Computed values

formula	space group	system	functional	result	lab value
NbWC	P4/nmm	-	PET-MAD-S 1.6 (machine-learned potential)	compression modulus 276 GPa	-
Lu2Si2O7	C2/m	-	SCAN	calculated Eg (direct) 5.190 eV	optical gap = 7.15 eV (10 K, exciton peak in synchrotron VUV luminescence excitation)
antifluorite Na2Se	Fm-3m	+1% biaxial strain in the (111) plane	RPBE	E_strain 0.884 meV per atom; average in-plane stress (tensile positive) 0.486 GPa	-
BAlN2	P-4m2	-	PET-OMAD-S (machine-learned potential)	κl,avg (300 K) 109.8 W m⁻¹ K⁻¹; κL (⊥ c, 300 K) 120.2 W m⁻¹ K⁻¹; lattice contribution to the c-axis thermal conductivity at 300 K 89.04 W m⁻¹ K⁻¹; orientation-averaged phonon thermal conductivity at 300 K for isotopically pure material 112.4 W m⁻¹ K⁻¹	-